Computed values

* rock-salt CaO [Fm-3m], -3% biaxial strain in the (111) plane: DFT-r2SCAN (remark: without LO-TO splitting) highest Γ-point phonon frequency 326 cm^-1 [lab value: unstrained CaO (Fm-3m): highest zone-centre phonon = 295 cm⁻¹ (infrared dielectric response)]
* B1 Ni1 Rh2 Ti1 [P4/mmm, no. 123]: DFT-PBEsol (remark: without LO-TO splitting) highest Γ-point phonon frequency 660 cm^-1
* Hf2ZrS2Se4 [P3m1]: vdW-DF-cx (remark: doubtful: it includes the strain energy of another functional's geometry) heat of formation -1.56 eV per atom
* Bi2 O2 S3 Sr2 [C2/m, no. 12]: DFT-r2SCAN calculated direct gap E$_g$,dir 1.883 eV
* ordered Hf$_{0.5}$Zr$_{0.5}$Br$_4$ [P2, no. 3]: r²SCAN-L (remark: doubtful: it includes the strain energy of another functional's geometry) heat of formation -1.69 eV per atom
* ordered AlP$_{0.25}$As$_{0.5}$Sb$_{0.25}$ [P-4m2, no. 115]: DFT-r2SCAN θ$_D$ from elastic constants 396.1 K
* C1 Si3 Ti4 [Pm-3m, no. 221]: DFT-r2SCAN (remark: doubtful: the cell and its end members may not have kept one structure) energy of mixing ΔE$_{mix}$ (reference states: TiC and TiSi, both in space group Fm-3m) 300.3 meV per atom
* Al1 Mo1 Pt6 [P4/mmm, no. 123]: DFT-r2SCAN heat of formation -0.46 eV per atom
* Sr2PtAl2Ga [P-6m2]: OFR2 volume 25.1 Å^3/atom
* ordered Cd$_{0.75}$Zn$_{0.25}$Te [Amm2, no. 38], +3% uniaxial strain along [100]: bond-order (force field) strain energy E$_s$ 4.073 meV per atom, σ (uniaxial, tension positive) 1.358 GPa
* RbSnAlF6 [P1]: DFT-r2SCAN directionally averaged long-wavelength refractive index 1.540
* 27R-silicon carbide, +0.8% biaxial strain in the (0001) plane: DFT-PBEsol (remark: without LO-TO splitting) highest Γ-point phonon frequency 932 cm^-1 [lab value: unstrained SiC (3-layer polytype, F-43m): highest zone-centre phonon = 795 cm⁻¹ (Raman)]
* TiSn2Se6 [C2/m]: DFT-HSE06 (remark: doubtful) calculated direct gap E$_g$,dir 0.889 eV
* Al3 Ca4 Li1 N6 [Im-3m, no. 229]: SevenNet-0 (machine-learned potential) G$_{Hill}$ 15.62 GPa, E$_{Hill}$ 41.49 GPa, elastic stiffness coefficient c$_{11}$ 74.44 GPa, elastic stiffness coefficient c$_{12}$ 23.05 GPa, elastic stiffness coefficient c$_{44}$ 11.07 GPa, Poisson's ratio (Hill) 0.328
* Ca1 Pd3 Sc2 [P4/mmm, no. 123]: DFT-r2SCAN lowest ω$_{opt}$(Γ) (< 0 if imaginary) 60.85 cm^-1
* In2 S1 Sc2 [R-3m, no. 166], -1.5% uniaxial strain along [11-20]: DFT-HSE06 volume 22.3 Å^3/atom
* B1 cesium fluoride: rSCAN calculated direct gap E$_g$,dir 6.188 eV
* In1 Ni1 Ti1 [P6$_3$/mmc, no. 194]: PBEsol+SOC density of states N(E) averaged over approximately E$_F$ ± 0.2 eV 0.772 states/eV per atom
* Ba2 La1 O6 Zr1 [C2/m, no. 12]: DFT-r2SCAN volume 16.8 Å^3/atom
* Ca1 O4 Ru1 [I4$_1$/a, no. 88]: optB88-vdW (remark: doubtful: it includes the strain energy of another functional's geometry) heat of formation -1.88 eV per atom
* Mo1 N2 V1 [P-6, no. 174]: PET-MAD-S 1.6 (machine-learned potential) elastic stiffness coefficient c$_{44}$ 181.1 GPa, Poisson's ratio (Hill) 0.229, polycrystalline longitudinal elastic wave velocity v$_l$ 8.328 km s⁻¹, S-wave velocity of the polycrystalline material 4.935 km s⁻¹, θ$_D$ from elastic constants 773.3 K
* Cu3 Nb4 [P6/mmm, no. 191]: DFT-PBEsol B$_0$ 188 GPa
* Au7Cu [Fm-3m]: EAM (force field) (remark: without LO-TO splitting) highest Γ-point phonon frequency 139 cm^-1
* In1 Sb2 Sc1 Se6 [Pm, no. 6]: HLE16 (remark: doubtful) mean clamped-ion dielectric constant 9.739, directionally averaged long-wavelength refractive index 3.121
* orthorhombic indium monosulfide: r²SCAN+D3(BJ) lowest ω$_{opt}$(Γ) (< 0 if imaginary) 42.52 cm^-1, mean κ$_{lat}$ (T = 300 K) 5.963 W/m·K, κ$_l$,avg (300 K, no isotope scattering) 5.977 W/m·K
* K3HCl2 [P-3m1], +0.75% uniaxial strain along [11-20]: DFT-r2SCAN strain energy E$_s$ 0.100 meV per atom, σ (uniaxial, tension positive) 0.150 GPa
* ordered GaTe$_{0.25}$Se$_{0.25}$S$_{0.5}$ [Cm, no. 8], +2% biaxial strain in the (100) plane, other dimensions held: r²SCAN+D3(BJ) (remark: without LO-TO splitting) highest Γ-point phonon frequency 331 cm^-1
* Sn1 V1 [I4/mmm, no. 139]: PET-OMAD-S (machine-learned potential) volume 18.8 Å^3/atom
* Ba5Bi2OTe [P4/mmm]: MACE-MPA-0 (machine-learned potential) heat of formation -1.50 eV per atom
* Ag1 Ni1 Sr1 Zn2 [Cmcm, no. 63]: DFT (LDA) calculated E$_g$ 0.00 eV
* YZn2Al2 [I4/mmm]: DFT-PBEsol calculated E$_g$ 0.00 eV
* Mn3Ni [Pm-3m]: DFT-PBEsol (remark: doubtful) density of states N(E) averaged over approximately E$_F$ ± 0.2 eV 1.350 states/eV per atom, ⟨v$_F$⟩ 2.717 10⁵ m/s, G$_{Hill}$ 157.9 GPa, E$_{Hill}$ 402.5 GPa, elastic stiffness coefficient c$_{11}$ 429.0 GPa, elastic stiffness coefficient c$_{12}$ 231.4 GPa